trigonal ScTlMo₂O₈ (P3̄m1), +2.4% axial strain along [0001] at fixed cross-section
functional: LDA
remark: doubtful
mean electron effective mass: 1.30 m_e

zinc-blende HgTe
functional: rSCAN
remark: doubtful: it includes the strain energy of another functional's geometry
energy relative to the P3221 structure: -59.02 meV/atom

trigonal Ag₅LiF₆ (P3̄m1), -1% (0001) biaxial strain
functional: PBE
lattice constant a: 3.111 Å
lattice constant c: 19.57 Å
density: 6.684 g/cm³
mean distance to the nearest neighbour: 2.395 Å
shortest distance from Ag to its first shell of neighbours: 2.492 Å
longest distance from Ag to its first shell of neighbours: 2.522 Å

monoclinic Fe₇Rh₄Ni₃ (Pm), fixed Fe₇Co₄Ni₃ cell
functional: RPBE
net magnetic moment: 1.33 μB/atom

tetragonal Sr₂PbTiO₆ (P4mm), ε_[100] = +0.5%, uniaxial
functional: PBEsol
computed smallest direct gap: 1.392 eV

Bi2Se3 (Pnma), -2.4% biaxial strain in the (010) plane
functional: r2SCAN+rVV10
computed smallest direct gap: 0.962 eV
experiment: unstrained Bi2Se3 (tetradymite, R-3m): band gap 0.27 eV (298 K)

orthorhombic MgSn₃O₄ (Pmm2)
functional: PBEsol
hole mass (harmonic mean over directions): 0.605 m_e

trigonal Au₂BiScO₄ (P3̄m1), -0.75% (0001) biaxial strain
functional: r2SCAN
lattice constant a: 3.415 Å
density: 9.342 g/cm³
mean distance to the nearest neighbour: 2.089 Å
shortest distance from Sc to its first shell of neighbours: 2.177 Å
longest distance from Sc to its first shell of neighbours: 2.177 Å
strain normal to the (0001) plane: 0.562 %

PbNi2O3 (Cmmm)
functional: LDA
density of states within about 0.2 eV of the Fermi level: 0.654 states/eV per atom
spin polarisation near the Fermi level: -23.13 %
largest spin moment on one atom: 0.180 μB

tetragonal YMnAl (P4/nmm), fixed YMnSi cell
functional: PET-OMat-S (machine-learned potential)
lowest optical phonon at the zone centre (negative if imaginary): 105.1 cm⁻¹

tetragonal Gd₂PtIn₈ (P4/mmm)
functional: PBE+U
formation energy: -0.43 eV/atom

trigonal Ga₃AlIn₂N₆ (P31m), ε_[11̄00] = +1.5%, uniaxial
functional: r2SCAN
computed band gap: 1.59 eV

trigonal Re₄S₂SeTe₅ (P3m1)
functional: LDA
density of states within about 0.4 eV of the Fermi level: 0.778 states/eV per atom

chalcopyrite CuGaTe₂
functional: PBEsol
remark: doubtful: the gap is so narrow that the bands may be crossed or inverted
computed band gap: 0.13 eV
experiment: band gap 1.23 eV (chalcopyrite)

tetragonal Pt₂CoNi (I4̄m2), fixed Fe₂CoNi cell
functional: PBEsol
remark: doubtful
net magnetic moment: 0.52 μB/atom

orthorhombic FeCoNi (Imm2), fixed FeCoPt cell
functional: PBEsol
density of states within about 0.2 eV of the Fermi level: 1.405 states/eV per atom
mean Fermi velocity: 2.115 10⁵ m/s
spin polarisation near the Fermi level: -76.04 %
largest spin moment on one atom: 2.753 μB
Drude plasma energy (mean over directions): 5.661 eV
resistivity times mean free path, ρλ (mean over directions): 7.840 10⁻¹⁶ Ω m²

trigonal Zn₂Sc₂S₅ (P3̄m1)
functional: PET-OMat-S+D3(BJ) (machine-learned potential)
bulk modulus: 55 GPa

Mg3Pb2SiCl18, sheet
functional: HSE06@PBE
electron affinity: 6.02 eV

WGe2SiO8 (Immm), +1.2% biaxial strain in the (001) plane
functional: PBE
lattice constant a: 6.039 Å
lattice constant b: 6.353 Å
lattice constant c: 6.343 Å
density: 6.622 g/cm³
mean distance to the nearest neighbour: 1.885 Å
shortest distance from O to its first shell of neighbours: 1.822 Å

orthorhombic ordered TiSe₀.₅S₀.₅ (Pmm2), +1.2% (010) biaxial strain
functional: PBE
remark: doubtful
density of states within about 0.2 eV of the Fermi level: 0.236 states/eV per atom

Ga3AlP4 (Amm2), at 6 GPa
functional: GFN1-xTB (tight binding)
volume: 20.6 Å³/atom

kyanite (Al2SiO5) (P-1), at 1.5 GPa
functional: mBJ
mean electron effective mass: 0.45 m_e

rhombohedral ordered Sn₀.₁Si₀.₄Ge₀.₅ (R3m)
functional: LDA
formation energy: 0.06 eV/atom

triclinic Al₂Ge₄O₁₁ (P1̄)
functional: r2SCAN
computed smallest direct gap: 2.973 eV

MoReSn2S8 (P3m1)
functional: PBE
density of states within about 0.4 eV of the Fermi level: 0.226 states/eV per atom

orthorhombic Ta₃Cr₃Ga₂ (Pmm2)
functional: r2SCAN
remark: doubtful
density of states within about 0.2 eV of the Fermi level: 0.696 states/eV per atom
spin polarisation near the Fermi level: 0.46 %
largest spin moment on one atom: 2.192 μB

MgSnO2 (Imma), -3.6% uniaxial strain along [010], other dimensions held
functional: r2SCAN+D3(BJ)
computed band gap: 1.70 eV

tetragonal KBiTiO₄ (P4/nmm)
functional: SCAN
computed smallest direct gap: 2.806 eV

monoclinic SiO₂ (C2/c), ε_[001] = -3%, uniaxial
functional: PET-MAD-S 1.6+D3(BJ) (machine-learned potential)
volume: 13.3 Å³/atom
experiment: unstrained SiO2 (C2/c): volume 17.22 Å³/atom (diffraction)

tetragonal YScGe (I4/mmm)
functional: PBEsol
density of states within about 0.2 eV of the Fermi level: 1.271 states/eV per atom

rhombohedral CuInOS (R3m)
functional: PBEsol
formation energy: -0.61 eV/atom

monoclinic LaYTa₂O₈ (P2)
functional: HSE06@PBE
computed band gap: 5.89 eV